r²SCAN predicts that Sn3Fe2 (P-4c2) has a cell volume per atom of 19 Å³ per atom.
r²SCAN+rVV10 predicts that MgNa2Te2 (Ibam) has a cell volume per atom of 31 Å³ per atom.
r²SCAN gives Pd8V2Nb (C2/m) a cell volume per atom of 15 Å³ per atom.
r²SCAN predicts that AgNd4LiO8 (Cmmm) has a cell volume per atom of 14 Å³ per atom.
r²SCAN gives Pt5Ge (C2/m) a cell volume per atom of 15 Å³ per atom.
r²SCAN gives AuPd14Zr (P4/mmm) a cell volume per atom of 15 Å³ per atom.
r²SCAN predicts that V6CN3 (R3) has a cell volume per atom of 10 Å³ per atom.
r²SCAN+rVV10 predicts that C4H12AgNS5 (Cc) has a cell volume per atom of 12 Å³ per atom.
r²SCAN+U+rVV10 predicts that Tl5V2Cl12 (P-1) has a cell volume per atom of 30 Å³ per atom.
r²SCAN gives La2Pd3GaSi4 (P-4m2) a cell volume per atom of 18 Å³ per atom.
r²SCAN predicts that Sn6InRh4 (I-42m) has a cell volume per atom of 21 Å³ per atom.
r²SCAN+rVV10 gives BeGdKSe3 (Cmcm) a cell volume per atom of 26 Å³ per atom.
r²SCAN predicts that SnInRh4Mg2 (P4/mmm) has a cell volume per atom of 16 Å³ per atom.
r²SCAN+rVV10 predicts that HfPdTe2 (P21/c) has a cell volume per atom of 27 Å³ per atom.
r²SCAN predicts that InNi5Sc12 (Immm) has a cell volume per atom of 20 Å³ per atom.
Experiment gives PuRh3 (Pm-3m) a volume of 16.51 Å³/atom (diffraction). r²SCAN predicts that PuRh3 (Pm-3m) has a cell volume per atom of 16 Å³ per atom.
r²SCAN+U predicts that TiNbO4 (I41md) has a cell volume per atom of 11 Å³ per atom.
r²SCAN+rVV10 gives C32H22As2N4O2 (P-1) a cell volume per atom of 10 Å³ per atom.
r²SCAN predicts that Ta3Ga2 (P4/mbm) has a cell volume per atom of 16 Å³ per atom.
r²SCAN gives Cu5Ge2 (R-3m) a cell volume per atom of 13 Å³ per atom.
r²SCAN gives Ga3Mn4Zr2C3 (C2/c) a cell volume per atom of 13 Å³ per atom.
r²SCAN predicts that ScKRb2H6 (Fm-3m) has a cell volume per atom of 19 Å³ per atom.
When La2MoTe3O12 (Pnma) is measured, the volume is 16.18 Å³/atom (293 K, diffraction). r²SCAN predicts that La2MoTe3O12 (Pnma) has a cell volume per atom of 16 Å³ per atom.
r²SCAN gives Sr5Ni2Bi (I4/mcm) a cell volume per atom of 33 Å³ per atom.
r²SCAN predicts that SrHfTeO6 (P-31c) has a cell volume per atom of 15 Å³ per atom.
r²SCAN+U predicts that Ni2NaO4 (Pc) has a cell volume per atom of 11 Å³ per atom.
r²SCAN+rVV10 predicts that CsCeHgS3 (Cmcm) has a cell volume per atom of 30 Å³ per atom.
r²SCAN+rVV10 gives NiSrBaGe (R3m) a cell volume per atom of 33 Å³ per atom.
r²SCAN+rVV10 gives PaRbAs2 (R-3m) a cell volume per atom of 31 Å³ per atom.
r²SCAN gives AlCo5La2B2 (P4/mbm) a cell volume per atom of 13 Å³ per atom.
r²SCAN gives Ni9TiSi2 (P4/mmm) a cell volume per atom of 11 Å³ per atom.
r²SCAN gives Ni5La2Si4 (Fmmm) a cell volume per atom of 16 Å³ per atom.